Calculated properties

compound  symmetry  case  experiment  functional  remark  result
CdHgZnS3  P3m1  -  -  DFT (PBE)  -  calculated Eg 0.46 eV
ordered InGa0.5Al0.5O3  P-6m2  at 8 gigapascals  -  r2SCAN meta-GGA  without LO-TO splitting  highest Γ-point phonon frequency 783 cm⁻¹
vacancy-ordered double perovskite K2SnBr6  Fm-3m  -0.75% biaxial strain parallel to (001)  -  DFT (PBEsol)  -  V/N 32.1 Å^3/atom
NaNbO3  R3c  -  NaNbO3 (Pbcm): smallest direct gap 4.45 eV (295 K, spectroscopic ellipsometry)  HSE06@PBE  -  calculated min. direct gap 4.708 eV
Pb2SnHf3O9  P-3m1  -  -  DFT (PBEsol)  -  calculated Eg 2.11 eV
θ-Al2O3  C2/m  -  -  PW91  -  lowest q = 0 optical phonon frequency ν_opt (minus sign if imaginary) 176.8 cm⁻¹
fluorite TiO2  -  -  TiO2 (phase not stated): formation enthalpy -939.7 kJ/mol (298.15 K)  DFT (PBEsol)  -  formation energy -2.91 eV per atom
BaV2Ga2O7  P1  -  -  PBE+U  -  net magnetic moment μ 0.33 Bohr magnetons per atom
PbSnS3  R3m  +0.8% biaxial strain parallel to (0001)  -  rev-vdW-DF2  -  V/N 24.5 Å^3/atom
TaS2  -  sheet  -  DFT-LDA  -  DOS near EF (about ±0.2 eV) 0.732 states/eV per atom
ZrNb2CN2  I4/mmm  -  -  MACE-MPA-0 (machine-learned potential)  -  V/N 11.7 Å^3/atom
Sc2Ge2Se5  -  2D sheet, biaxially strained in plane by -1%  -  DFT-LDA  doubtful  direction-averaged hole mass mh (harmonic mean) 0.371 m₀